Simulation summary

DFT-PBEsol gives ordered Sc0.5In0.5N (R-3m, #166) a theoretical bandgap energy of 1.8 eV.
DFT-PBE gives TaBi2SbO10 (P4mm, #99) a theoretical bandgap energy of 0.0 eV.
GW (G0W0 from PBE) predicts that fluorite-type SiO2 (Fm-3m) has a theoretical bandgap energy of 3.5 eV. When SiO2 (phase not stated) is measured, the band gap is 9.0 eV (indirect).
DFT-HSE06 gives ScIn2N3 (Cmc21, #36) (+1% strain along [001], no Poisson relaxation) a theoretical bandgap energy of 2.5 eV.
SCAN predicts that Co2Pd (P-3m1, #164) has a theoretical bandgap energy of 0.0 eV.
DFT-r2SCAN predicts that Pb2SnHgTe4 (P4/mmm, #123) has a theoretical bandgap energy of 0.0 eV.
DFT-HSE06 predicts that MgZnSi2O6 (R3, #146) has a theoretical bandgap energy of 6.7 eV.
PBE+D3 gives RbPbI2Br (P4/mmm, #123) (P = 3 GPa) a theoretical bandgap energy of 0.7 eV.
DFT-PBE gives YReOs2Si2 (Cmmm) (at 3 GPa) a theoretical bandgap energy of 0.0 eV.
PW91 gives Ag3Au3Sn2 (R3m, #160) (at the lattice parameters of Ag3Cu3Sn2) a theoretical bandgap energy of 0.0 eV.
DFT-PBE gives Li2TiO3 (C2/c) (-2.4% biaxial strain in the (001) plane, other dimensions held) a theoretical bandgap energy of 2.5 eV.
vdW-DF-cx predicts that cubic perovskite KNiF3 (Pm-3m, #221) ((001) biaxial strain, ε = -1.5%) has a theoretical bandgap energy of 1.2 eV. Experimentally, unstrained KNiF3 (cubic perovskite, Pm-3m) has a band gap of 6.2 eV (approximate value).
DFT (LDA) gives an ultrathin sheet of GeIn2Te4 (biaxially strained in plane by -0.75%) a theoretical bandgap energy of 0.0 eV.
DFT-PBE predicts that BAl3As4 (Amm2, #38) ((100) biaxial strain, ε = -1.5%) has a theoretical bandgap energy of 0.5 eV.
DFT (LDA) predicts that MnFeNi6 (Cmmm, #65) has a theoretical bandgap energy of 0.0 eV.
DFT-PBE gives Ag2AlGaSe4 (I-4, #82) a theoretical bandgap energy of 0.6 eV.
HSE06@PBE predicts that rock-salt KCl has a theoretical bandgap energy of 6.5 eV. As measured, it has a band gap of 8.5 eV.
DFT-r2SCAN gives Ta2NbW2C5 (C2/m) (-1.5% uniaxial strain along [001]) a theoretical bandgap energy of 0.0 eV.
DFT-PBE predicts that YSc2AlN4 (C2/m) has a theoretical bandgap energy of 0.4 eV.
GW (G0W0 from LDA) predicts that ordered Sn0.5Si0.5O2 (Cmmm, #65) ((010) biaxial strain, ε = -0.5%) has a theoretical bandgap energy of 4.4 eV.
DFT-PBE gives Ge3As4 (I-43d, #220) ((001) biaxial strain, ε = +0.8%) a theoretical bandgap energy of 0.0 eV.
revPBE+D3(BJ) gives SiSn (R3m) (-1.5% uniaxial strain along [11-20]) a theoretical bandgap energy of 0.0 eV.
LAK predicts that ordered Si2.5Ge0.5C2 (R3m, #160) has a theoretical bandgap energy of 0.0 eV.
DFT (LDA) gives ScMo2Cr (P2/m, #10) a theoretical bandgap energy of 0.0 eV.
DFT-PBE predicts that CaSb2O6 (P-31m, #162) (at the lattice parameters of PbSb2O6) has a theoretical bandgap energy of 2.7 eV. As measured, unstrained CaSb2O6 (layered structure, P-31m) has a band gap of 3.6 eV.
DFT-r2SCAN predicts that SnZnS2 (P4mm, #99) has a theoretical bandgap energy of 0.0 eV.
DFT-PBE predicts that Co2Ni3Si10 (Immm, #71) (applied [100]–[001] shear of +1.5%) has a theoretical bandgap energy of 0.0 eV.
GW (G0W0 from PBE) gives Cu2InGaO4 (P-3m1, #164) a theoretical bandgap energy of 1.6 eV.
DFT-r2SCAN predicts that KInSe2 (P-4m2, #115) has a theoretical bandgap energy of 1.2 eV. In experiments on KInSe2 (C2/c), the optical gap is 2.71 eV (at an unstated temperature, from a Tauc plot of absorption, on a film).
PW91 gives Hf2VMoSi4 (Pmmm, #47) a theoretical bandgap energy of 0.0 eV.
rev-vdW-DF2 gives ordered RuGe0.75Si0.25 (R3, #146) ((0001) biaxial strain, ε = -2.25%) (remark: doubtful: the gap is so narrow that the bands may be crossed or inverted) a theoretical bandgap energy of 0.1 eV.
DFT-PBE predicts that PtPd (I41/amd, #141) (applied [001]–[110] shear of +3.6%) has a theoretical bandgap energy of 0.0 eV.